Computed values

SevenNet-l3i5 (machine-learned potential) run on MgBNi3 (Pm-3m, No. 221) finished: volume = 11.4 Å³ per atom
r2SCAN meta-GGA run on germanium-IV finished: volume = 21.2 Å³ per atom; vs expt.: Ge (Fd-3m): volume = 22.63 Å³/atom (diffraction)
optB88-vdW run on YScNi2Ga10 (Pmmm, No. 47) finished: volume = 17.5 Å³ per atom
DFT (PBE) run on antifluorite rubidium selenide, +2.4% biaxial strain in the (110) plane finished: volume = 45.9 Å³ per atom; vs expt.: unstrained Rb2Se (Fm-3m): volume = 42.97 Å³/atom (diffraction)